Computed values

When La2IrBr2 (P-3m1) is calculated with DFT-r2SCAN, the volume is 32.3 Å³ per atom.

We ran r2SCAN+U on Mn$_{7}$O$_{8}$ (Fm$\bar{3}$m) and found that its bulk modulus is 148 GPa.

We ran DFT-PBEsol on Ir4BeB3 (I4/mcm) and found that its net magnetic moment is 0.00 μB per atom.

We ran r2SCAN+rVV10 on La$_{4}$Zn$_{2}$O (I4/mmm) and found that its shear modulus is 23 GPa and its Young's modulus is 61 GPa.

We ran DFT-r2SCAN on RbYP$_{4}$O$_{12}$ (P2$_{1}$/c) and found that its volume is 13.4 Å³ per atom.

When As vacancy in K6Li3Al3Sb2As4 (Ibam) is calculated with the study of a defect in HSE06 (with r2SCAN+rVV10's lattice and size correction), the defect's donor level by HSE06, below the conduction-band bottom is 0.55 eV and the distance of the As vacancy's deepest level from a band edge, by HSE06 is 0.55 eV.

We ran r2SCAN+U on sodium cuprate(III) (NaCuO$_{2}$) (C2/m) and found that its volume is 11.3 Å³ per atom. Measurements on it find a volume of 11.44 Å³/atom (diffraction).

When WMo$_{2}$O$_{6}$ (I4/m) is calculated with r2SCAN+U, the formation energy is -2.00 eV per atom.

When NdRhO$_{3}$ (P2$_{1}$/m) is calculated with r2SCAN+rVV10, the formation energy is -2.40 eV per atom.

We ran DFT-HSE06 on BaHgO$_{2}$ (P6$_{3}$/mcm) and found that its calculated band gap is 3.79 eV.

When potassium peroxide (K$_{2}$O$_{2}$) (Cmce) is calculated with DFT-HSE06, the calculated band gap is 4.14 eV.

We ran DFT-r2SCAN on ThSiO4 (I41/a) and found that its bulk modulus is 205 GPa.

We ran HSEsol on Ba$_{23}$HgSb$_{8}$(BO$_{3}$)$_{8}$ (Cm) and found that its formation energy is -2.39 eV per atom.

We ran DFT-r2SCAN on RhZnAl$_{2}$ (Fm$\bar{3}$m) and found that its formation energy is -0.50 eV per atom.

When bismuthyl nitrate (BiO(NO$_{3}$)) (Pcca) (scheme: MBD-FI, parts: layers) is calculated with the tool for HSE06 with many-body dispersion, the exfoliation energy in HSE06 without a dispersion term is -5.6 meV/Å².

We ran r2SCAN+rVV10 on ZnB2O4 (I-4) and found that its bulk modulus is 204 GPa.

When BaTa$_{2}$Se$_{4}$ (Pbcn) is calculated with r2SCAN+rVV10, the volume is 24.9 Å³ per atom.

We ran DFT-r2SCAN on Cs$_{4}$Na$_{2}$La$_{2}$H$_{3}$F$_{9}$ (Pm$\bar{3}$m) and found that its shear modulus is 16 GPa and its Young's modulus is 40 GPa.

When Na$_{5}$InTe$_{3}$ (P2$_{1}$/c) is calculated with r2SCAN+rVV10, the volume is 30.8 Å³ per atom.

We ran r2SCAN+rVV10 on tetragonal bismuth oxybromide and found that its formation energy is -1.29 eV per atom. When it is measured, the formation enthalpy is -297 kJ/mol.

When Al2 Pr1 Si2 (P-3m1, #164) is calculated with DFT-r2SCAN (remark: 4f moments left out), the net magnetic moment is 0.00 μB per atom.

When Nb$_{2}$Se (P4/ncc) is calculated with r2SCAN+rVV10, the density is 7.38 g/cm³, the energy above competing phases is 23 meV/atom, the cohesive energy is 6.03 eV/atom and the states at Fermi level is 0.71 per eV per atom.

When LiZr$_{3}$Pd$_{2}$N (Fd$\bar{3}$m) is calculated with r2SCAN, for its lowest face, the surface energy is 1.40 J/m² and the work function is 3.30 eV.

When Ba$_{3}$LaBC$_{25}$F$_{5}$ (R3) is calculated with DFT-r2SCAN, the formation energy is -0.93 eV per atom.

We ran DFT-HSE06 on α-NaFeO2-type SrHfN$_{2}$ (R$\bar{3}$m) and found that its volume is 14.2 Å³ per atom.

We ran DFT-r2SCAN on Nb$_{2}$PSe$_{2}$ (R3m) (remark: the magnetic order is undecided) and found that its largest atomic moment is 0.07 μB, its magnetisation is 0.04 T, its size of the spin polarisation at Fermi level is 43 % and its lead of parallel spins over the best other order is 0.0 meV per magnetic atom.

When Mo3Te2O15 (Cc) is calculated with DFT-r2SCAN, the density is 5.31 g/cm³, the energy above competing phases is 18 meV/atom and the cohesive energy is 4.80 eV/atom.

When CrRh2Ir4 (P-31m) is calculated with DFT-r2SCAN, the net magnetic moment is 0.00 μB per atom.

We ran r2SCAN+rVV10 on CH$_{3}$NH$_{3}$TlGe$_{2}$Cl$_{5}$F (P1) and found that its net magnetic moment is 0.00 μB per atom.

When Sc$_{2}$Ga$_{4}$O$_{9}$ (C2/m) is calculated with DFT-HSE06, the least vertical distance from the electrons' band to the next, near its edge, in HSE06, up to 5 eV is 1.02 eV.

We ran r2SCANh on Y$_{11}$Al$_{23}$Ge$_{2}$N$_{36}$ (P1) and found that its formation energy is -1.55 eV per atom.

When Ca$_{2}$Ni$_{3}$O$_{8}$ (C2/m) is calculated with r2SCAN+U, the density is 4.44 g/cm³ and the energy above competing phases is 29 meV/atom.